Calculated properties

* In5N2PAs2 [R3m]: PET-OMat-S (machine-learned potential) formation energy 0.06 eV per atom
* Hf4ZnGeC2 [P-6m2]: GGA-PBEsol formation energy -0.74 eV per atom
* BeZnS2 [I-42d]: vdW-DF-cx (remark: doubtful: it includes the strain energy of another functional's geometry) formation energy -1.04 eV per atom
* Li4OBrI [I4mm]: SevenNet-l3i5 (machine-learned potential) (remark: doubtful: it relaxed to a cell whose proportions differ from the given one's by over 8%) formation energy -1.60 eV per atom
* CuAu-ordered CuInS2 [P-4m2]: PET-MAD-S 1.6+D3(BJ) (machine-learned potential) formation energy -0.69 eV per atom [experiment: CuInS2 (I-42d): formation enthalpy -221.7 kJ/mol]
* Ag2SeO4 [Fddd]: MACE-MPA-0 (machine-learned potential) formation energy -0.61 eV per atom [experiment: formation enthalpy -420.5 kJ/mol, or -0.6226 eV/atom (298 K)]
* MgCd2BeTe4 [Pm]: GGA-PBEsol formation energy -0.44 eV per atom
* Ag3AuS2 [R-3m]: GGA-PBEsol formation energy 0.02 eV per atom
* SrCaAl4Pt2Pb2 [Amm2]: r²SCAN formation energy -0.72 eV per atom
* CaTlInBrCl3 [Cm]: GGA-PBEsol formation energy -1.51 eV per atom
* RhIr2Al3 [P4/mmm]: PET-OMat-S (machine-learned potential) formation energy -1.00 eV per atom
* TaMnFeSn [F-43m]: HSE formation energy 0.45 eV per atom